formula & symmetry & system & functional & remark & result & experiment \\
\hline
trigonal AgLaPt2Al2 & P-3m1 & - & PBEsol & - & ΔHf -0.88 eV per atom & - \\
tetragonal Ba2HFI2 & P-4m2 & 1 + 1 superlattice & PBEsol & - & average electron effective mass 0.49 m0 & - \\
hexagonal KBaSb & P6_3/mmc & - & HSE06 & - & shear modulus (VRH average) 13.69 GPa; Hill-averaged Young's modulus 34.50 GPa; C11 43.21 GPa; C12 24.44 GPa; C13 9.86 GPa; C33 43.12 GPa & - \\
tetragonal Fe4MnCoPt4Ni2 & P4mm & 1 + 1 superlattice & HSE06 & - & magnetic moment 1.83 μB per atom & - \\
Fe3Pt4Ni & I4/mmm & - & EAM (force field) & - & cell volume per atom 12.8 Å^3/atom & - \\
wurtzite CdTe & P6_3mc & - & r²SCAN & - & cell volume per atom 35.3 Å^3/atom & CdTe (F-43m): volume = 34.01 Å³/atom (diffraction) \\
CrMnAsP & Pm & 1 + 1 superlattice & HSE06 & doubtful: it relaxed to a cell whose proportions differ from the given one's by over 8% & magnetic moment 1.74 μB per atom & - \\
monoclinic Ca2Sn4Se3S3 & P2/m & 1 + 1 superlattice & PBEsol & - & incompressibility 57 GPa & - \\